First-principles data

When unstrained Nb2Se3 (P21/m) is measured, the volume is 20.02 Å³/atom (diffraction). We ran r²SCAN on Nb2Se3 (space group P21/m) (+2.4% biaxial strain in the (100) plane) and found that its atomic volume is 21.3 A^3/atom. We ran HSE06 on trigonal Ba3 Fe2 Se9 Sr1 (space group P3m1, #156) (at 6 GPa) (remark: not the ground state; doubtful: the cell's symmetry or starting geometry may have kept it from a lower structure) and found that its atomic volume is 25.1 A^3/atom.